MgZnCd2Te4 in Cm, monoclinic was studied in r2SCAN, where its formation enthalpy equals -0.68 eV atom⁻¹.
Within r2SCAN, ScInW2O8 in P-3m1, trigonal is found to have an average volume per atom of 18.0 A^3/atom.
Within rigid-ion Morse (force field), reidite (ZrSiO4) in I4_1/a, tetragonal (+0.8% isotropic strain within the (001) plane) is found to have an average volume per atom of 10.0 A^3/atom. In experiments on unstrained ZrSiO4 (I41/a), the volume is 10.09 Å³/atom (diffraction).
Within PBEsol, Cd6S3Se2Te in P-4m2, tetragonal is found to have a stiffness matrix element C33 of 64.72 GPa, a stiffness matrix element C44 of 21.84 GPa, a Poisson's ratio (Hill) of 0.367, a longitudinal acoustic velocity (polycrystalline average) of 3.746 km s⁻¹, an isotropic aggregate V_S of 1.718 km s⁻¹ and a Debye temperature from elastic constants of 191.5 K.
Within rVV10, 2H-TaSe2 in P63/mmc (+0.8% uniaxial strain along [1-100]) is found to have a lowest zone-centre optic mode frequency (negative when imaginary) of 15.55 cm⁻¹.
MgZn5S2Te4 in Cm, monoclinic was studied in PBEsol+U, where its conduction-band effective mass equals 0.12 m_e.
MnCu in P4/mmm, tetragonal (at the lattice parameters of MnPd) was studied in OFR2, where its DOS within ~0.4 eV of E_F equals 0.583 states/eV per atom and its maximum local spin moment equals 3.827 μ_B.
Within PBEsol, Mg6PtGa2 in P-62m is found to have a formation enthalpy of -0.34 eV atom⁻¹.
Within r2SCAN, Ba4SSe3 in P4/mmm, tetragonal is found to have a formation enthalpy of -2.39 eV atom⁻¹.
Ti3NbC2N2 in Cmmm, orthorhombic was studied in r2SCAN, where its DOS within ~0.2 eV of E_F equals 0.355 states/eV per atom.
Within HSE06, Pb4Se2STe in Cmmm is found to have a highest Gamma-point phonon wavenumber of the calculated cell of 166.1 cm⁻¹.
Ga4PAsSb2 in Pmm2 (+1.5% uniaxial strain along [010]) was studied in LDA, where its average volume per atom equals 24.4 A^3/atom.
Na4H4TeS3 in Cm, monoclinic was studied in r2SCAN+D3(BJ), where its lowest zone-centre optic mode frequency (negative when imaginary) equals -284.9 cm⁻¹.
Zn2SnGeN4 in Pc was studied in r2SCAN, where its average volume per atom equals 12.4 A^3/atom.
AlY4Ga3 in P4/mmm, tetragonal was studied in PET-OMat-S (machine-learned potential), where its lowest zone-centre optic mode frequency (negative when imaginary) equals 66.78 cm⁻¹.
rock-salt InP in Fm-3m (+1% biaxial strain in the (110) plane, other dimensions held) was studied in vdW-DF-C09, where its lowest zone-centre optic mode frequency (negative when imaginary) equals 152.8 cm⁻¹.